Simulation summary

Calculations on ordered PbZr0.5Ti0.5O3 in P4/mmm, No. 123 (at 3 GPa) with GGA-PBE yield a change in volume of -1.780 %. With MS2, we obtain for Hf2SnBaO6 in P4/mmm, No. 123 (remark: doubtful) a hole mass (harmonic mean over directions) of 0.840 m_e. With PET-MAD-S 1.6+D3(BJ) (machine-learned potential), we obtain for ordered Sb2S1.5Se1.5 in P2_1/m, No. 11 (biaxial ε_∥ = -1%, (001) plane) an energy relative to the unstrained cell of 1.088 meV/atom and a mean in-plane stress, positive in tension of -0.673 GPa. Calculations on ordered Hg0.5Zn0.5S in P3m1, No. 156 (biaxial ε_∥ = -3.6%, (0001) plane) with GW (G₀W₀@PBE) yield a calculated smallest direct gap of 0.931 eV. Calculations on CdRuPBi in R3m, No. 160 with PET-OMAD-S (machine-learned potential) yield a bulk modulus of 72 GPa. With GGA-PBEsol, we obtain for IrCoNiAl3 in P3m1 a density of states within about 0.2 eV of the Fermi level of 0.653 states/eV per atom, a spin polarisation near the Fermi level of -4.12 %, a largest spin moment on one atom of 0.127 μB, a Drude plasma energy (mean over directions) of 4.796 eV, a Drude plasma energy (in the basal plane) of 4.828 eV and a Drude plasma energy (along c) of 4.731 eV. Calculations on TaZrCSi in R3m, No. 160 with MACE-MPA-0 (machine-learned potential) yield a shear modulus (Hill average) of 49.16 GPa, a Young's modulus (Hill average) of 131.0 GPa, an elastic constant C11 of 261.7 GPa, an elastic constant C12 of 115.3 GPa, an elastic constant C13 of 102.0 GPa and an elastic constant C33 of 120.8 GPa. With GGA-PBEsol, we obtain for ordered PbS0.5Se0.5 in P4/mmm, No. 123 (uniaxial strain ∥ [001]: +1%) a mean transverse strain of -0.091 %. With GGA-PBE, we obtain for Cd2SeTe in P3m1 (remark: without LO-TO splitting) a highest zone-center phonon frequency of 163 cm-1. With GGA-PBEsol, we obtain for PbSnSSe in R3m, No. 160 a lowest optical phonon at the zone centre (negative if imaginary) of 44.18 cm⁻¹. With r²SCAN+D3(BJ), we obtain for Ga3N2P in Amm2, No. 38 a calculated band gap of 0.0 eV. Calculations on ordered Ta0.5Nb0.5N in P-6m2, No. 187 with GGA-PBE yield a formation energy of -1.3 eV/atom. With r²SCAN, we obtain for SnHfMg4O8 in C2/m, No. 12 a formation energy of -2.9 eV/atom. With GGA-PBE, we obtain for Mo2VHf in P2/m, No. 10 a density of states within about 0.2 eV of the Fermi level of 1.147 states/eV per atom and a mean Fermi velocity of 3.771 10⁵ m/s. Calculations on LiBSe2 in Cm, No. 8 (at 20 GPa) with GGA-PBE yield a calculated band gap of 0.0 eV. Calculations on AgCu2Au in P3m1 with vdW-DF-cx yield a calculated band gap of 0.0 eV. With GW (G₀W₀@PBEsol), we obtain for ordered Ga0.25Al0.75N in P-43m, No. 215 a calculated smallest direct gap of 4.809 eV. In experiments on Ga0.25Al0.75N (alloy, wurtzite, P63mc), the band gap is 5.25 eV (film, 300 K, deep-UV photoluminescence). With GGA-PBEsol, we obtain for GaAl2N3 in P63mc a hole mass (harmonic mean over directions) of 0.800 m_e. With GGA-PBEsol, we obtain for Pd2Se3S in P21 (remark: doubtful) a density of states within about 0.4 eV of the Fermi level of 0.229 states/eV per atom. With revTPSS, we obtain for CaRu2HfO6 in R32 (remark: doubtful: it includes the strain energy of another functional's geometry) a formation energy of -1.9 eV/atom. With r²SCAN, we obtain for WHf4Si5 in R-3m, No. 166 a density of states within about 0.2 eV of the Fermi level of 0.207 states/eV per atom. Calculations on YAlO3 in Pm-3m (on the lattice of LaAlO3) with GGA-PBE yield a shear modulus (Hill average) of 107.8 GPa, a Young's modulus (Hill average) of 258.1 GPa, an elastic constant C11 of 260.6 GPa, an elastic constant C12 of 82.92 GPa and an elastic constant C44 of 122.7 GPa. With GGA-PBE, we obtain for In6NAs5 in P3m1, No. 156 a volume of 28 Å³/atom. With GGA-PBEsol, we obtain for Be3Na2S4 in P-6m2, No. 187 (biaxial ε_∥ = +1.2%, (0001) plane) a lattice constant a of 7.041 Å, a lattice constant c of 4.250 Å, a density of 1.832 g/cm³, a mean distance to the nearest neighbour of 2.225 Å, a shortest distance from S to its first shell of neighbours of 2.017 Å and a longest distance from S to its first shell of neighbours of 2.053 Å.